Simulation summary

PdSn₂ [Pm-3m] / r2SCAN / formation enthalpy -0.26 eV atom⁻¹ [lab value: PdSn2 (I41/acd): formation enthalpy = -150 kJ/mol (at 300 K, by direct drop calorimetry)]
CsKLa₂Th₂Ti₂O₁₂(0 0 1) slab [Pmma] / r2SCAN / E_surf 0.06 J/m2
NbAs [Pmmn] / r2SCAN / D_calc 7.98 g/cc / E_compound − E_competing phases 34 meV atom⁻¹ / cohesive energy of the solid 5.41 eV atom⁻¹ / Fermi-level density of states 0.25 per eV per atom [lab value: NbAs (tetragonal, I41md): density = 7.93 g/cm³]
VO(AsO₄) [P4/nmm] / r2SCAN+rVV10 / D_calc 4.01 g/cc / cohesive energy of the solid 5.05 eV atom⁻¹